We ran TPSS on Ta2IrAl3 [No. 194] (at p = 8 GPa) and found that its D(E) averaged from about 0.4 eV below to about 0.4 eV above E_F is 0.502 states/eV per atom.
We ran DFT (LDA) on Co3Si [No. 221] (non-spin-polarized) and found that its D(E) averaged from about 0.4 eV below to about 0.4 eV above E_F is 1.565 states/eV per atom.
We ran DFT (r2SCAN) on orthorhombic LuNiO3 (applied [010]–[100] shear of +4.5%) and found that its D(E) averaged from about 0.4 eV below to about 0.4 eV above E_F is 0.136 states/eV per atom, its spin polarization ratio near the Fermi energy is 98.83 %, its largest single-site spin moment (m_max) is 0.976 μ_B, its energy difference ΔE with respect to the unstrained lattice is 7.229 meV per atom and its shearing stress is 5.058 GPa. Experiment gives LuNiO3 (Pnma) an ordered moment of 1.4 μB (for Ni, the larger of two Ni sites' moments, at 2 K, by neutron diffraction, on a powder).
When TiMoSi6C8 [No. 160] is calculated with GFN1-xTB (tight binding), the D(E) averaged from about 0.4 eV below to about 0.4 eV above E_F is 0.387 states/eV per atom.
We ran DFT (LDA) on TiNb2AlC2 [No. 194] and found that its D(E) averaged from about 0.4 eV below to about 0.4 eV above E_F is 0.309 states/eV per atom.
We ran LAK on Mo4Pd5Pt3 [No. 5] and found that its D(E) averaged from about 0.4 eV below to about 0.4 eV above E_F is 0.606 states/eV per atom.
When Co4CuSe8 [No. 216] ([001] axis strained by +2.4%, remaining dimensions unchanged) is calculated with DFT (PBEsol), the D(E) averaged from about 0.4 eV below to about 0.4 eV above E_F is 0.573 states/eV per atom, the energy difference ΔE with respect to the unstrained lattice is 2.922 meV per atom and the longitudinal stress in uniaxial tension (+) or compression (−) is 2.198 GPa.
When 4Hc-TaSe2 [P63mc] (+1% biaxial strain in the (0001) plane) is calculated with DFT (r2SCAN), the D(E) averaged from about 0.4 eV below to about 0.4 eV above E_F is 0.647 states/eV per atom.
We ran GFN1-xTB (tight binding) on NbMo3Se7Te [P3m1] (-1% biaxial strain in the (0001) plane) and found that its D(E) averaged from about 0.4 eV below to about 0.4 eV above E_F is 0.375 states/eV per atom, its energy difference ΔE with respect to the unstrained lattice is 1.664 meV per atom and its mean biaxial stress (tension positive) is -1.379 GPa.
When ordered Ta0.5Nb0.5Ir5 [No. 12] is calculated with DFT (LDA), the D(E) averaged from about 0.4 eV below to about 0.4 eV above E_F is 0.692 states/eV per atom.
We ran AM05 on Pd4NiAuIn6 [No. 139] and found that its D(E) averaged from about 0.4 eV below to about 0.4 eV above E_F is 0.330 states/eV per atom.
When ordered Sn1.5Si2.5Pb3 [No. 160] is calculated with revTPSS, the D(E) averaged from about 0.4 eV below to about 0.4 eV above E_F is 0.247 states/eV per atom.
We ran v2-sregTM on La4In5Se13 [Pbam] and found that its D(E) averaged from about 0.4 eV below to about 0.4 eV above E_F is 0.159 states/eV per atom.
When NbN [Cmcm] is calculated with rSCAN, the D(E) averaged from about 0.4 eV below to about 0.4 eV above E_F is 0.308 states/eV per atom.
When Ti3C2Si MAX phase is calculated with DFT (PBEsol), the D(E) averaged from about 0.4 eV below to about 0.4 eV above E_F is 0.303 states/eV per atom.
When C18H12AuS12 [No. 2] is calculated with optB86b-vdW, the D(E) averaged from about 0.4 eV below to about 0.4 eV above E_F is 0.125 states/eV per atom.